{"formula": "CuCNSe", "sg": "P63mc", "xc": "hybrid DFT (HSE06)", "strong-absorption onset (α = 10 μm⁻¹) [eV]": 4.228, "spectral reflectance at 589 nm [%]": 13.91, "index of refraction n for 589 nm light": 2.190, "imaginary refractive index (589 nm)": 0.000, "index of refraction n for 193 nm light": 1.534, "imaginary refractive index (193 nm)": 1.181}
{"formula": "AlClS", "sg": "R3m", "case": "+1.6% uniaxial strain along [11-20], other dimensions held", "xc": "HSE06+D3", "strong-absorption onset (α = 10 μm⁻¹) [eV]": 5.999, "spectral reflectance at 589 nm [%]": 9.933, "index of refraction n for 589 nm light": 1.920, "imaginary refractive index (589 nm)": 0.000, "index of refraction n for 193 nm light": 2.679, "imaginary refractive index (193 nm)": 0.287}
{"formula": "TlAlPo2", "sg": "I4/mcm", "case": "+4.5% biaxial strain in the (001) plane", "xc": "M11-L", "strong-absorption onset (α = 10 μm⁻¹) [eV]": 2.097, "spectral reflectance at 589 nm [%]": 33.27, "index of refraction n for 589 nm light": 3.660, "imaginary refractive index (589 nm)": 0.473, "index of refraction n for 193 nm light": 1.255, "imaginary refractive index (193 nm)": 2.082}
{"formula": "AgIn2NaTe4", "sg": "I-42m", "case": "on the lattice of AgCuIn2Te4", "xc": "DFT (PBEsol)", "strong-absorption onset (α = 10 μm⁻¹) [eV]": 1.539, "spectral reflectance at 589 nm [%]": 27.80, "index of refraction n for 589 nm light": 3.056, "imaginary refractive index (589 nm)": 0.691, "index of refraction n for 193 nm light": 1.379, "imaginary refractive index (193 nm)": 2.206}
{"formula": "MoO6Pb3", "sg": "C2/m", "case": "-3% biaxial strain in the (001) plane", "xc": "EV93", "strong-absorption onset (α = 10 μm⁻¹) [eV]": 2.330, "spectral reflectance at 589 nm [%]": 30.18, "index of refraction n for 589 nm light": 3.433, "imaginary refractive index (589 nm)": 0.131, "index of refraction n for 193 nm light": 1.913, "imaginary refractive index (193 nm)": 1.209}
{"formula": "H6N4NiO4", "sg": "C2/m", "case": "at 4 GPa", "xc": "GAM", "strong-absorption onset (α = 10 μm⁻¹) [eV]": 2.252, "spectral reflectance at 589 nm [%]": 20.69, "index of refraction n for 589 nm light": 2.631, "imaginary refractive index (589 nm)": 0.292, "index of refraction n for 193 nm light": 1.365, "imaginary refractive index (193 nm)": 0.052}
{"formula": "PbS", "sg": "Cmcm", "case": "at 4 GPa", "xc": "RS-DDH", "strong-absorption onset (α = 10 μm⁻¹) [eV]": 2.016, "spectral reflectance at 589 nm [%]": 43.98, "index of refraction n for 589 nm light": 4.850, "index of refraction n for 193 nm light": 1.273, "imaginary refractive index (193 nm)": 2.139, "expt.": "PbS (Fm-3m) at ambient pressure: refractive index = 4.2"}
{"formula": "AlBiSe", "sg": "Pnma", "xc": "hybrid DFT (HSE06)", "strong-absorption onset (α = 10 μm⁻¹) [eV]": 2.430, "spectral reflectance at 589 nm [%]": 33.02, "index of refraction n for 193 nm light": 1.410, "imaginary refractive index (193 nm)": 2.108}
{"formula": "VInO3", "sg": "P63/mmc", "xc": "DFT (r2SCAN)", "strong-absorption onset (α = 10 μm⁻¹) [eV]": 2.641, "spectral reflectance at 589 nm [%]": 17.64, "index of refraction n for 589 nm light": 2.448, "imaginary refractive index (589 nm)": 0.014, "index of refraction n for 193 nm light": 1.833, "imaginary refractive index (193 nm)": 1.108}
{"formula": "AgF6KPt", "sg": "P312", "case": "+2% biaxial strain in the (0001) plane", "xc": "DFT (PBEsol)", "strong-absorption onset (α = 10 μm⁻¹) [eV]": 2.218, "spectral reflectance at 589 nm [%]": 12.94, "index of refraction n for 589 nm light": 2.115, "imaginary refractive index (589 nm)": 0.124, "index of refraction n for 193 nm light": 2.576, "imaginary refractive index (193 nm)": 0.143}
{"formula": "Br6K2LiSc", "sg": "P4/mbm", "xc": "r2SCAN+rVV10", "strong-absorption onset (α = 10 μm⁻¹) [eV]": 3.307, "spectral reflectance at 589 nm [%]": 11.06, "index of refraction n for 589 nm light": 1.997, "imaginary refractive index (589 nm)": 0.000, "index of refraction n for 193 nm light": 2.064, "imaginary refractive index (193 nm)": 0.395}
{"formula": "CoCl3", "sg": "P-31m", "xc": "r2SCAN+rVV10", "strong-absorption onset (α = 10 μm⁻¹) [eV]": 1.946, "spectral reflectance at 589 nm [%]": 26.72, "index of refraction n for 589 nm light": 2.967, "imaginary refractive index (589 nm)": 0.678, "index of refraction n for 193 nm light": 1.341, "imaginary refractive index (193 nm)": 1.185}
{"formula": "Li8O16SSe3", "sg": "P2", "xc": "GW (G0W0 from r2SCAN)", "strong-absorption onset (α = 10 μm⁻¹) [eV]": 8.265, "spectral reflectance at 589 nm [%]": 4.801, "index of refraction n for 589 nm light": 1.561, "imaginary refractive index (589 nm)": 0.000, "index of refraction n for 193 nm light": 1.687, "imaginary refractive index (193 nm)": 0.000}
{"formula": "chalcopyrite BCuSe2", "case": "-4.5% biaxial strain in the (001) plane", "xc": "DFT (PBEsol)", "strong-absorption onset (α = 10 μm⁻¹) [eV]": 2.390, "spectral reflectance at 589 nm [%]": 36.39, "index of refraction n for 589 nm light": 4.040, "imaginary refractive index (589 nm)": 0.057, "index of refraction n for 193 nm light": 2.607, "imaginary refractive index (193 nm)": 2.130}
{"formula": "As2CNa2", "sg": "I4/mmm", "xc": "SCAN0", "strong-absorption onset (α = 10 μm⁻¹) [eV]": 2.232, "spectral reflectance at 589 nm [%]": 28.38, "index of refraction n for 589 nm light": 3.277, "imaginary refractive index (589 nm)": 0.096, "index of refraction n for 193 nm light": 1.378, "imaginary refractive index (193 nm)": 0.780}
{"formula": "cinnabar-type CdTe", "case": "+3.6% shear strain between [11-20] and [0001]", "xc": "DFT-LDA", "strong-absorption onset (α = 10 μm⁻¹) [eV]": 2.054, "spectral reflectance at 589 nm [%]": 44.29, "index of refraction n for 589 nm light": 4.901, "imaginary refractive index (589 nm)": 0.605, "index of refraction n for 193 nm light": 1.071, "imaginary refractive index (193 nm)": 1.995, "expt.": "unstrained CdTe (F-43m): refractive index = 2.75 (at 1400 nm)"}
{"formula": "F3NaYb", "sg": "Pm-3m", "xc": "HLE17", "strong-absorption onset (α = 10 μm⁻¹) [eV]": 8.324, "spectral reflectance at 589 nm [%]": 1.893, "index of refraction n for 589 nm light": 1.319, "imaginary refractive index (589 nm)": 0.000, "index of refraction n for 193 nm light": 1.391, "imaginary refractive index (193 nm)": 0.000}
{"formula": "AgF4Sb", "sg": "P4/mmm", "xc": "TASK", "strong-absorption onset (α = 10 μm⁻¹) [eV]": 5.460, "spectral reflectance at 589 nm [%]": 6.979, "index of refraction n for 589 nm light": 1.718, "imaginary refractive index (589 nm)": 0.000, "index of refraction n for 193 nm light": 2.079, "imaginary refractive index (193 nm)": 1.096}
{"formula": "NaGaSbH", "sg": "P63mc", "xc": "DSH", "strong-absorption onset (α = 10 μm⁻¹) [eV]": 2.412, "spectral reflectance at 589 nm [%]": 30.05, "index of refraction n for 589 nm light": 3.417, "imaginary refractive index (589 nm)": 0.173, "index of refraction n for 193 nm light": 1.732, "imaginary refractive index (193 nm)": 2.108}
{"formula": "Cs2PbS4Zn2", "sg": "C2/m", "case": "+1.6% biaxial strain in the (001) plane", "xc": "DFT (PBEsol)", "strong-absorption onset (α = 10 μm⁻¹) [eV]": 2.873, "spectral reflectance at 589 nm [%]": 23.64, "index of refraction n for 589 nm light": 2.892, "imaginary refractive index (589 nm)": 0.035, "index of refraction n for 193 nm light": 2.000, "imaginary refractive index (193 nm)": 1.510}
{"formula": "2H delafossite CuO2Y", "case": "-1.5% biaxial strain in the (0001) plane", "xc": "DFT (PBEsol)", "strong-absorption onset (α = 10 μm⁻¹) [eV]": 2.884, "spectral reflectance at 589 nm [%]": 18.86, "index of refraction n for 589 nm light": 2.535, "imaginary refractive index (589 nm)": 0.000, "index of refraction n for 193 nm light": 1.801, "imaginary refractive index (193 nm)": 0.727}
{"formula": "kesterite Cu2GeS4Zn", "sg": "I-4", "case": "-3% uniaxial strain along [110], other dimensions held", "xc": "DFT (r2SCAN)", "strong-absorption onset (α = 10 μm⁻¹) [eV]": 1.923, "spectral reflectance at 589 nm [%]": 30.59, "index of refraction n for 589 nm light": 3.239, "imaginary refractive index (589 nm)": 0.835, "index of refraction n for 193 nm light": 2.724, "imaginary refractive index (193 nm)": 1.389, "expt.": "unstrained Cu2GeS4Zn (I-4): refractive index = 2.65 (at 886 nm, variable-angle spectroscopic ellipsometry)"}
{"formula": "MgS6Zn5", "sg": "C222", "xc": "mBJ", "strong-absorption onset (α = 10 μm⁻¹) [eV]": 5.089, "spectral reflectance at 589 nm [%]": 13.53, "index of refraction n for 589 nm light": 2.163, "imaginary refractive index (589 nm)": 0.000, "index of refraction n for 193 nm light": 3.013, "imaginary refractive index (193 nm)": 0.769}
{"formula": "Ca2MgS7Si2", "sg": "P-421m", "xc": "hybrid DFT (HSE06)", "strong-absorption onset (α = 10 μm⁻¹) [eV]": 5.054, "spectral reflectance at 589 nm [%]": 13.59, "index of refraction n for 589 nm light": 2.168, "imaginary refractive index (589 nm)": 0.000, "index of refraction n for 193 nm light": 3.075, "imaginary refractive index (193 nm)": 1.370}